Computed values

Within r2SCAN+SOC, LuNb2Al4 [I4/mmm, No. 139] (biaxial ε∥ = +2%, (001) plane) is found to have a DOS near EF (about ±0.2 eV) of 0.480 states/eV per atom, a strain energy of 11.66 meV atom⁻¹ and a direction-averaged in-plane stress σip (positive for tension) of 4.855 GPa.

Within GGA-PBEsol, Mg2ScPd3 [P4/mmm, No. 123] is found to have an average volume per atom of 16.2 Å³/atom.

InBiTa2O8 [I-4] was studied in GGA-PBEsol, where its conduction-band effective mass equals 0.88 m0.

gamma′-trinickel aluminide [Pm-3m, No. 221] (biaxial ε∥ = -1%, (001) plane) was studied in OFR2, where its total magnetic moment per atom equals 0.20 μB/atom. When unstrained Ni3Al (L12, Pm-3m) is measured, the saturation moment per atom is 0.0575 μB.

Fe3PdTe8 [C2/m, No. 12] was studied in GGA-PBEsol, where its mass per unit volume equals 7.977 g/cm3, its mean NN distance equals 2.546 Å, its lattice constant a equals 10.95 Å, its unit-cell parameter b equals 7.537 Å, its lattice constant c equals 8.504 Å and its cell angle beta (conventional cell) equals 129.8 deg.

VNi3 [R-3m] was studied in GGA-PBEsol, where its average volume per atom equals 10.8 Å³/atom. Experiment gives VNi3 (I4/mmm) a volume of 11.31 Å³/atom (diffraction).

Within rev-vdW-DF2, ZrMoS2Te2 [P3m1, No. 156] is found to have a DOS near EF (about ±0.2 eV) of 0.486 states/eV per atom.

LuSc2ZnN [P4/mmm] was studied in MACE-MPA-0 (machine-learned potential) (remark: without LO-TO splitting), where its maximum zone-center phonon frequency (no LO-TO splitting) equals 399 cm⁻¹.

Within GGA-PBEsol, hcp elemental iron (collinear up-up-down state) is found to have a total magnetic moment per atom of 0.00 μB/atom. When Fe (phase not stated) is measured, the saturation moment per atom is 2.22 μB (bulk crystalline).

La3Pt2Ge2 [Immm] (on the lattice of La3Ni2Ge2) was studied in r²SCAN, where its mean NN distance equals 2.735 Å and its average distance from the Pt site to its 3 nearest neighbors equals 2.522 Å.

Ru5RhAl6 [Cmmm, No. 65] was studied in r²SCAN, where its average volume per atom equals 13.2 Å³/atom.

BaFeSeO6 [P312, No. 149] (in the unit cell of BaFeTeO6) was studied in LDA, where its total magnetic moment per atom equals 0.22 μB/atom.

Al2SSe2 [Cc, No. 9] was studied in DD-RSH-CAM, where its calculated minimum direct band gap equals 4.189 eV.

MnGe4 [Fmmm] was studied in MACE-MPA-0 (machine-learned potential), where its ΔHf equals 0.05 eV per atom.

Within GGA-PBEsol, Mn6BSi2 [P-62m, No. 189] (FM) is found to have a DOS near EF (about ±0.2 eV) of 0.795 states/eV per atom, a near-EF spin polarization of 53.91 % and a largest local spin magnetic moment μ_spin of 2.011 Bohr magnetons.

Within MACE-MPA-0 (machine-learned potential), MoFe2B4 [Immm] (+1% biaxial strain in the (001) plane) is found to have a strain energy of 2.797 meV atom⁻¹ and a direction-averaged in-plane stress σip (positive for tension) of 5.341 GPa.

Within r²SCAN, Pd5PbP [P4/mmm, No. 123] is found to have a DOS near EF (about ±0.2 eV) of 0.399 states/eV per atom.

SiTe2 (silicon ditelluride) [I4/mcm, No. 140] was studied in GGA-PBEsol, where its average volume per atom equals 24.9 Å³/atom.

Cd4Hg2SeSTe4 [C222, No. 21] (biaxial ε∥ = -0.5%, (001) plane) was studied in GGA-PBEsol, where its average volume per atom equals 31.5 Å³/atom.

Within DD-r2SCANH, Ca2BiNbO6 [C2/m, No. 12] (uniaxially strained by -1% along [010]) is found to have a calculated minimum direct band gap of 3.529 eV.

Within MS0, Tl2PdF3Br [Amm2, No. 38] (sheared by +6.75% between the [001] and [100] axes) is found to have a strain energy of 1.731 meV atom⁻¹ and a shear stress of 0.357 GPa.

Within r²SCAN, hcp aluminium is found to have a mass per unit volume of 2.795 g/cm3, a mean NN distance of 2.825 Å, a lattice constant a of 2.825 Å, a lattice constant c of 4.639 Å and a shortest interatomic distance involving Al of 2.825 Å. Measurements on Al (fcc, Fm-3m) find a density of 2.7 g/cm³.

Within HSE, Sn2HfH8 [C2/m] is found to have a calculated band gap of 0.00 eV.

Within GGA-PBEsol, MgFe2Pd9 [I4/mmm] (I4/mmm order with 56% unlike pairs) is found to have an average volume per atom of 14.3 Å³/atom.

CsAsCl6 [F-43m, No. 216] was studied in PET-OMat-S (machine-learned potential), where its ΔHf equals -1.09 eV per atom.

Within GGA-PBEsol, ScTiCu [P-62m, No. 189] is found to have an average volume per atom of 17.2 Å³/atom.

ZrTi2GeO8 [Cm, No. 8] was studied in rigid-ion Morse (force field), where its average volume per atom equals 11.9 Å³/atom.

ScTi2AlO6 [R3, No. 146] was studied in HSE, where its total magnetic moment per atom equals 0.20 μB/atom.

MoRh [P4/mmm, No. 123] (biaxial ε∥ = -2.4%, (001) plane) was studied in OFR2, where its DOS near EF (about ±0.2 eV) equals 0.553 states/eV per atom, its mean Fermi speed equals 7.185 10⁵ m/s, its strain energy equals 27.88 meV atom⁻¹ and its direction-averaged in-plane stress σip (positive for tension) equals -13.12 GPa.

Mg2Cd2HgTe5 [Cm, No. 8] (biaxial ε∥ = +1%, (001) plane) was studied in r²SCAN, where its lattice constant a equals 15.41 Å, its unit-cell parameter b equals 4.670 Å, its lattice constant c equals 11.27 Å, its mass per unit volume equals 5.282 g/cm3, its mean NN distance equals 2.816 Å and its minimum first-shell distance around Cd equals 2.843 Å.

MgNa2SnTe4 [I-4, No. 82] was studied in GGA-PBEsol, where its mass per unit volume equals 4.028 g/cm3, its mean NN distance equals 2.850 Å, its lattice constant a equals 7.432 Å and its average distance from the Te site to its 4 nearest neighbors equals 2.946 Å.

Within vdW-DF2, TlPtAsO6 [P312, No. 149] (remark: doubtful: it includes the strain energy of another functional's geometry) is found to have a ΔHf of -0.74 eV per atom.